First-principles data

Within DFT-r2SCAN, Mg2STe (space group I-42d, No. 122) is found to have a ΔHf of -1.33 eV/atom. GeHfRu (space group P-6m2, No. 187) was studied in AM05, where its ΔHf equals -0.59 eV/atom. MgCdZn2Se4 (space group Pmm2) was studied in DFT-r2SCAN, where its ΔHf equals -0.97 eV/atom. BiNi4Sb2Sn (space group Pmm2, No. 25) (SL with (m, n) = (1, 1)) was studied in DFT-PBEsol, where its ΔHf equals -0.14 eV/atom. BiCoGa2La (space group P4/mmm, No. 123) was studied in DFT-PBEsol, where its ΔHf equals -0.43 eV/atom. In experiments on AlFe3 (Fm-3m), the formation enthalpy is -0.202 eV/atom (assessed experimental data). AlFe3 (space group Pm-3n, No. 223) was studied in MACE-MPA-0 (machine-learned potential), where its ΔHf equals -0.17 eV/atom. Within DFT-PBEsol, AuIn3Pt (space group P2/m, No. 10) (SL with (m, n) = (1, 1)) is found to have a ΔHf of -0.31 eV/atom. Within DFT-PBEsol, Au2InSb (space group Amm2, No. 38) is found to have a ΔHf of -0.14 eV/atom. Within optB88-vdW, Al4AsAu3BaSr (space group Pmm2, No. 25) (SL with (m, n) = (1, 1)) (remark: doubtful: it includes the strain energy of another functional's geometry) is found to have a ΔHf of -0.70 eV/atom. Within DFT-PBEsol, HfIn6Zr (space group P4/nmm, No. 129) (SL with (m, n) = (2, 2)) is found to have a ΔHf of -0.24 eV/atom. Within WC, TaTiCo2Pt2Al2 (space group P2/m) (2 + 2 superlattice) (remark: doubtful: it includes the strain energy of another functional's geometry) is found to have a ΔHf of -0.56 eV/atom. Measurements on B2Mg (P6/mmm) find a formation enthalpy of -51.5 kJ/mol (calorimetry). Within WC, hexagonal B2Mg is found to have a ΔHf of -0.14 eV/atom. GeTi2 (space group I4/mcm, No. 140) was studied in DFT-PBEsol, where its ΔHf equals -0.62 eV/atom. As measured, O4SnW (phase not stated) has a formation enthalpy of -1163 kJ/mol (298 K). O4SnW (space group I4_1md, No. 109) was studied in WC (remark: doubtful: it includes the strain energy of another functional's geometry), where its ΔHf equals -1.74 eV/atom. InScTe2 (space group P-3m1, No. 164) (SL with (m, n) = (1, 1)) was studied in optPBE-vdW, where its ΔHf equals -0.89 eV/atom. At2Mg (space group I-42d, No. 122) was studied in DFT-HSE06, where its ΔHf equals -1.30 eV/atom. Within DFT-HSE06, Mo4C3 (space group R-3m) is found to have a ΔHf of 0.05 eV/atom. Within PET-OMat-S (machine-learned potential), Fe3Ge2Mn3 (space group Pmmm, No. 47) (SL with (m, n) = (1, 1)) is found to have a ΔHf of -0.10 eV/atom. Within DFT-r2SCAN, Cs2Cu3P2Rb (space group R-3m, No. 166) is found to have a ΔHf of -0.36 eV/atom. HfO6SnZn2 (space group R3, No. 146) (SL with (m, n) = (2, 2)) was studied in DFT-HSE06, where its ΔHf equals -2.22 eV/atom. Within SevenNet-l3i5 (machine-learned potential), NiPdSc2 (space group P4/mmm, No. 123) (SL with (m, n) = (4, 4)) is found to have a ΔHf of -0.71 eV/atom. HfFeIr2Co2Al2 (space group P-4m2) was studied in r2SCAN-L (remark: doubtful: it includes the strain energy of another functional's geometry), where its ΔHf equals -0.66 eV/atom. Within SCAN, Cr2MoNi2W (space group Imm2, No. 44) (SL with (m, n) = (1, 1)) (remark: doubtful: it includes the strain energy of another functional's geometry) is found to have a ΔHf of 0.09 eV/atom. Within DFT-PBEsol, TaAgCu2 (space group I4/mmm) is found to have a ΔHf of 0.18 eV/atom. Within MS2, CNiRh2Sc (space group P4/mmm, No. 123) (remark: doubtful: it includes the strain energy of another functional's geometry) is found to have a ΔHf of -0.33 eV/atom. Within DFT-r2SCAN, AgAuCuS2 (space group Pmmn, No. 59) (SL with (m, n) = (2, 2)) is found to have a ΔHf of -0.14 eV/atom. Within vdW-DF3-opt1, AuIn3La (space group I4mm, No. 107) is found to have a ΔHf of -0.50 eV/atom. Measurements on GeMgO3 (phase not stated) find a formation enthalpy of -1208.3 kJ/mol (298 K). post-perovskite GeMgO3 was studied in DFT (LDA) (remark: doubtful: it includes the strain energy of another functional's geometry), where its ΔHf equals -2.48 eV/atom. IrO3Sr (space group Cmcm, No. 63) was studied in DFT-HSE06, where its ΔHf equals -1.66 eV/atom. B2 NiMn (space group Pm-3m) was studied in PET-OMat-S (machine-learned potential), where its ΔHf equals -0.07 eV/atom. Hf2IrPdSi2 (space group Pmc2_1, No. 26) (SL with (m, n) = (1, 1)) was studied in TPSS (remark: doubtful: it includes the strain energy of another functional's geometry), where its ΔHf equals -1.04 eV/atom. Within rSCAN, HfRuSc (space group Pmmm, No. 47) (SL with (m, n) = (1, 1)) (remark: doubtful: it includes the strain energy of another functional's geometry) is found to have a ΔHf of -0.49 eV/atom.